Simulation summary

Q: What does MACE-MPA-0 (machine-learned potential) give for the (110) surface of HfPdCu (space group P4/mmm) (7.1 Å film)?
A: The E$_{surf}$ is 1.4 J m⁻².

Q: What does r²SCAN+SOC give for orthorhombic BaEr<sub>2</sub>NiO<sub>5</sub>(100) (space group Immm) (3.7 Å slab)?
A: The electron affinity χ is 2.3 eV.

Task: estimate the DFT-PBEsol result for FePd6Zn5 (space group C2/m).
Answer: enthalpy of formation -0.5 eV per atom

Task: estimate the optB88-vdW result for the (100) Ca$_{4}$Sr$_{8}$Ba surface (space group I4/m, #87) (22.1 Å slab).
Answer: density of states within about 0.2 eV of the Fermi energy 1.359 states/eV per atom

Q: What does DFT-PBEsol give for Al$_{5}$NiPtBa (space group Imm2, #44)?
A: The V/N is 19 Å³/atom.

Task: estimate the r²SCAN-L result for Ti7MoC4 (space group R3m).
Answer: density of states within about 0.4 eV of the Fermi energy 0.670 states/eV per atom

Q: What does DFT-HSE06 give for Bi replacing Cd in ordered Mg$_{0.5}$Cd$_{0.25}$Zn$_{0.25}$S (space group I-42m, #121) (substitution level 1/4)?
A: The computed HOMO-LUMO energy gap ΔE$_{HL}$ is 0.000 eV.

Task: estimate the DFT-r2SCAN result for the (001) TaGe surface (space group P2$_{1}$3, #198) (10.2 Å slab).
Answer: E$_{surf}$ 2.0 J m⁻²

Task: estimate the DFT-PBEsol result for the (101) surface of Sc3Cu2Al (space group P4/mmm) (6.1 Å film).
Answer: E$_{surf}$ 1.7 J m⁻²

Task: estimate the MS1 result for a (010) surface slab of Zn$_{5}$Pd$_{6}$Y (~12 Å thick ({110} of the parent tetragonal lattice)).
Answer: density of states within about 0.2 eV of the Fermi energy 0.391 states/eV per atom

Task: estimate the PET-OMat-S (machine-learned potential) result for Ni$_{2}$PtCo$_{2}$ (space group C2/m, #12).
Answer: Voigt–Reuss–Hill shear modulus 90.26 GPa, Hill-averaged Young's modulus 229.9 GPa, ν (Hill average) 0.274, polycrystalline longitudinal elastic wave velocity v$_{l}$ 4.906 km/s, transverse acoustic velocity v$_{T}$ in polycrystalline form 2.738 km/s and Debye temperature from elastic constants 397.8 K

Task: estimate the TASK result for Ca4GeTe2S3 (space group C2) (remark: doubtful).
Answer: m$_{e}$* 0.53 m_0

Q: What does HISS+SOC give for the (010) HgAg$_{2}$SiSe$_{3}$Te surface (space group Cm, #8) (8.3 Å slab) (remark: doubtful: it includes the strain energy of another functional's geometry)?
A: The E$_{surf}$ is 0.2 J m⁻².

Task: estimate the DFT-HSE06 result for ordered Sn$_{0.2}$Ge$_{0.8}$Se$_{0.6}$Te$_{0.4}$ (space group Cm, #8).
Answer: computed largest spacing between adjacent energy levels near the Fermi level 0.489 eV and computed HOMO-LUMO energy gap ΔE$_{HL}$ 0.489 eV

Task: estimate the SOGGA result for Hf replacing Ti in GaZn$_{2}$Ir$_{4}$Ti (space group P4/mmm, #123) (substitution level 1/4).
Answer: energy of substitution 0.0 eV

Q: What does OFR2 give for Ga replacing Al (14-fold site) in Al$_{3}$Ni$_{2}$Pt (space group P4/mmm, #123) (substitution level 1/12) (remark: doubtful: it includes the strain energy of another functional's geometry)?
A: The energy of substitution is 0.6 eV.

Q: What does DFT-PBEsol give for a neutral Al vacancy (site 1 of 6) in Al$_{6}$NiIrRu$_{4}$ (space group P4mm, #99) (48-atom supercell)?
A: The density of states within about 0.4 eV of the Fermi energy is 0.616 states/eV per atom.

Task: estimate the DFT-PBEsol result for the (100) Ga$_{2}$Au$_{2}$Y surface (space group P4/nmm, #129) (10.6 Å slab).
Answer: computed E$_{g}$ 0.0 eV

Task: estimate the DFT-r2SCAN result for the (100) surface of LuPb2 (space group I4/mmm) (7.7 Å film).
Answer: density of states within about 0.2 eV of the Fermi energy 0.926 states/eV per atom

Task: estimate the DFT-PBEsol result for Ge substituting for Ga (8-fold site) in MgCo4Ga3 (space group R-3m) (1 in 12).
Answer: density of states within about 0.4 eV of the Fermi energy 0.496 states/eV per atom

Q: What does MACE-MPA-0 (machine-learned potential) give for neutral Cu on the Hf site (14-fold site) in Zn$_{3}$CuHf$_{4}$ (space group P4/mmm, #123) (pure-element reservoirs, 32-atom supercell)?
A: The defect formation energy is 0.3 eV.

Task: estimate the DFT-HSE06 result for the (001) orthorhombic NiYO$_{3}$ surface (10.3 Å slab) (remark: doubtful).
Answer: computed E$_{g}$ 0.4 eV

Q: What does DFT-r2SCAN give for the (110) Rh$_{4}$MoZr$_{5}$ surface (space group P4/mmm, #123) (7.0 Å slab)?
A: The density of states within about 0.2 eV of the Fermi energy is 0.768 states/eV per atom.

Task: estimate the DFT-r2SCAN result for Ni replacing As in Ag$_{3}$AsO$_{4}$ (space group P-43n, #218) (substitution level 1/4).
Answer: density of states within about 0.4 eV of the Fermi energy 0.330 states/eV per atom, spin polarisation in the vicinity of the Fermi level -38.29 %, total spin moment m$_{s}$ of the cell 5.002 μB and largest atomic spin magnetic moment 1.919 μB

Q: What does r²SCAN+SOC give for ZnPdZrMg (space group F-43m, #216)?
A: The V/N is 17 Å³/atom.

Q: What does AM05 give for Al$_{2}$MgS$_{4}$ (space group I-42m, #121)?
A: The hole effective mass m$_{h}$* harmonically averaged over directions is 1.117 m_0.

Task: estimate the DFT-PBEsol result for a (10-10) surface slab of In$_{2}$Rh (approximately 13 Å thick).
Answer: WF 4.3 eV

Q: What does DFT-r2SCAN give for NiSrAs$_{2}$ (space group C2/c, #15)?
A: The unit-cell parameter a is 4.408 Å, the b-axis length is 16.34 Å and the lattice parameter c is 4.439 Å.

Task: estimate the DFT-PBEsol result for L12 SnNi$_{3}$.
Answer: unit-cell parameter a 3.677 Å
Measurements on it find a = 3.734 Å (single crystal, single-crystal X-ray diffraction).

Task: estimate the DFT-HSE06 result for a neutral Y vacancy (next to 12 Ni and 4 Y) in Ni$_{8}$Y$_{3}$Mg (space group Cm, #8) (pure-element reservoirs, 36-atom supercell) (remark: doubtful: it includes the strain energy of another functional's geometry).
Answer: defect formation energy 1.1 eV

Q: What does DFT-r2SCAN give for Ti substituting for Sn in CaBi2SnO6 (space group R3) (1 in 4)?
A: The unit-cell parameter a is 5.865 Å, the lattice parameter c is 14.75 Å, the ⟨d⟩ from the doped site to its 6 NNs is 2.009 Å and the relative change in volume per atom is -1.249 %.

Q: What does PET-OMat-S (machine-learned potential) give for Ru4Al3Ge3 (space group Cmmm)?
A: The enthalpy of mixing ΔH$_{mix}$ from the I4/mmm end members Ru$_{2}$Al$_{3}$ and Ru$_{2}$Ge$_{3}$ is -44.63 meV per atom.